* LaZnF5 in C2/c, neutral Zn vacancy, 28-atom cell: DFT-HSE06 calculated largest energy gap near the Fermi level 6.648 eV, calculated ε(lowest unoccupied) − ε(highest occupied) 1.459 eV, total magnetization of the cell 2 μ_B, maximum site-projected spin moment 0.291 μ_B
* zircon-type LaVO4, antimony substitutional on vanadium, 1 out of 6: DD-RSH-CAM calculated largest energy gap near the Fermi level 6.226 eV, calculated ε(lowest unoccupied) − ε(highest occupied) 6.226 eV [experiment: undoped LaVO4 (monoclinic monazite, P21/c): band gap = 3.5 eV (powder)]
* TiVO4 in Pca21, #29, chromium substitutional on vanadium, with 25% chromium: DFT-PBEsol (remark: doubtful) calculated largest energy gap near the Fermi level 1.167 eV
* cubic perovskite CsYbBr3, iodine substitutional on bromine, 1 out of 24: rVV10 (remark: 4f levels left out) calculated largest energy gap near the Fermi level 3.674 eV, calculated ε(lowest unoccupied) − ε(highest occupied) 3.674 eV
* In2Al2P3As in Fmm2, #42: DFT (LDA) calculated largest energy gap near the Fermi level 1.220 eV, calculated ε(lowest unoccupied) − ε(highest occupied) 1.220 eV
* InGa2AlP4 in P3m1, #156, lead substitutional on indium, 1 out of 4: DFT-HSE06 calculated largest energy gap near the Fermi level 0.817 eV, calculated ε(lowest unoccupied) − ε(highest occupied) 0.000 eV
* TlCdF2Cl in P4mm, #99, bromine substitutional on chlorine, with 25% bromine: optB88-vdW calculated largest energy gap near the Fermi level 2.137 eV, calculated ε(lowest unoccupied) − ε(highest occupied) 2.137 eV
* ZnAl2O4 spinel in Fd-3m, #227, calcium substitutional on zinc, 1 out of 8: HSEsol calculated largest energy gap near the Fermi level 5.905 eV, calculated ε(lowest unoccupied) − ε(highest occupied) 5.905 eV
* orthorhombic CuGeO3 in Pmma, S substituting for O (3-fold site), 1 in 18: N12 (remark: not the ground state; doubtful: the moment doesn't fit the electron count, so bands are partly filled on this k-mesh) calculated largest energy gap near the Fermi level 0.626 eV, calculated ε(lowest unoccupied) − ε(highest occupied) 0.000 eV [experiment: undoped CuGeO3 (orthorhombic chain germanate, Pmma): band gap = 3.5 eV (optical absorption)]
* Cd4SSe2Te in Amm2: DD-r²SCANH calculated largest energy gap near the Fermi level 1.363 eV, calculated ε(lowest unoccupied) − ε(highest occupied) 1.363 eV
* ZnSnO3 in R32, #155, germanium substitutional on tin, with 25% germanium: DFT-HSE06 calculated largest energy gap near the Fermi level 3.182 eV, calculated ε(lowest unoccupied) − ε(highest occupied) 3.182 eV [experiment: undoped ZnSnO3 (R-3): band gap = 3.7 eV (powder, optical absorption)]
* Cd3Zn4Te7 in P1, neutral Te vacancy (site 2 of 7), 42-atom cell: DD-r²SCANH calculated largest energy gap near the Fermi level 2.268 eV, calculated ε(lowest unoccupied) − ε(highest occupied) 2.268 eV
* BeSnPAs in I212121: DD-PBE0 calculated largest energy gap near the Fermi level 1.244 eV, calculated ε(lowest unoccupied) − ε(highest occupied) 1.244 eV
* beta-TeO3: DFT-HSE06 calculated largest energy gap near the Fermi level 2.915 eV, calculated ε(lowest unoccupied) − ε(highest occupied) 2.915 eV [experiment: band gap = 3.25 eV (VF3-type rhombohedral (phase I, beta-TeO3), powder)]
* CaHI, strontium substitutional on calcium in a sheet, with 12.5% strontium: HSE12 calculated largest energy gap near the Fermi level 5.151 eV, calculated ε(lowest unoccupied) − ε(highest occupied) 5.151 eV
* Hg2Zn4STe5 in Cm, #8, neutral zinc monovacancy (site 4 of 4), periodic cell with 36 atoms: DFT-HSE06 calculated largest energy gap near the Fermi level 1.155 eV, calculated ε(lowest unoccupied) − ε(highest occupied) 0.000 eV
* perovskite ZnGeO3 in Pnma, #62, phosphorus substitutional on oxygen (4-fold site), 1 out of 24: DFT-HSE06 calculated largest energy gap near the Fermi level 1.685 eV, calculated ε(lowest unoccupied) − ε(highest occupied) 1.685 eV, total magnetization of the cell 1 μ_B, maximum site-projected spin moment 0.368 μ_B
* CdGa5Al5O16 in Cm, #8, neutral oxygen monovacancy (site 8 of 12), periodic cell with 27 atoms: HISS calculated largest energy gap near the Fermi level 4.274 eV, calculated ε(lowest unoccupied) − ε(highest occupied) 4.274 eV
* Cu2CdSiSe4 in Pmn21, #31: PBEsol+D3(BJ) calculated largest energy gap near the Fermi level 0.355 eV, calculated ε(lowest unoccupied) − ε(highest occupied) 0.355 eV
* Ga4Al3P7 in Imm2, #44: DFT-HSE06 calculated largest energy gap near the Fermi level 2.296 eV, calculated ε(lowest unoccupied) − ε(highest occupied) 2.296 eV
* MoO2Cl2 in Cc, #9: r²SCAN+rVV10 calculated largest energy gap near the Fermi level 2.319 eV, calculated ε(lowest unoccupied) − ε(highest occupied) 2.319 eV
* Cu2ZnSiSe2Te2 in C2, #5, germanium substitutional on silicon, 1 out of 4: MS-B86bl calculated largest energy gap near the Fermi level 0.344 eV, calculated ε(lowest unoccupied) − ε(highest occupied) 0.344 eV
* chalcopyrite CuBSe2 in I-42d, #122, cadmium substitutional on copper, 1 out of 10: DFT-PBEsol calculated largest energy gap near the Fermi level 1.320 eV, calculated ε(lowest unoccupied) − ε(highest occupied) 0.000 eV
* zircon (ZrSiO4): DD-RSH-CAM calculated largest energy gap near the Fermi level 8.235 eV, calculated ε(lowest unoccupied) − ε(highest occupied) 8.235 eV [experiment: band gap = 7.1 eV (estimate from synchrotron-excited luminescence spectra)]
* Sc4In3AlN8 in Pm, neutral N interstitial, 32-atom cell: DFT-HSE06 calculated largest energy gap near the Fermi level 0.877 eV, calculated ε(lowest unoccupied) − ε(highest occupied) 0.000 eV
* Mg2Hg2ZnS5 in Cm, As substituting for S (next to 2 Hg, 1 Mg and 1 Zn), 1 in 15: DFT-r2SCAN calculated largest energy gap near the Fermi level 1.289 eV, calculated ε(lowest unoccupied) − ε(highest occupied) 0.000 eV
* Cd7ZnS2Se6 in Pm, #6, gallium substitutional on cadmium (site 4 of 7), 1 out of 14: DFT-r2SCAN calculated largest energy gap near the Fermi level 0.835 eV, calculated ε(lowest unoccupied) − ε(highest occupied) 0.000 eV
* In4TeS3 in Pm, Se substituting for Te, 1 in 4: DD-RSH-CAM calculated largest energy gap near the Fermi level 1.920 eV, calculated ε(lowest unoccupied) − ε(highest occupied) 1.920 eV
* TlBC4N4 in C2/c, #15, germanium substitutional on carbon, 1 out of 16: GAM calculated largest energy gap near the Fermi level 2.799 eV, calculated ε(lowest unoccupied) − ε(highest occupied) 2.799 eV
* Mg2AgInSe4 in Cm, #8, copper substitutional on silver, 1 out of 4: DSH calculated largest energy gap near the Fermi level 1.707 eV, calculated ε(lowest unoccupied) − ε(highest occupied) 1.707 eV
* Li2NbO3 in C2/m, #12, cadmium substitutional on lithium (site 3 of 3), 1 out of 12: TASK calculated largest energy gap near the Fermi level 2.367 eV, calculated ε(lowest unoccupied) − ε(highest occupied) 0.000 eV
* LiZnBO3 in P-1, neutral O vacancy (site 5 of 6), 48-atom cell: HISS calculated largest energy gap near the Fermi level 4.985 eV, calculated ε(lowest unoccupied) − ε(highest occupied) 4.985 eV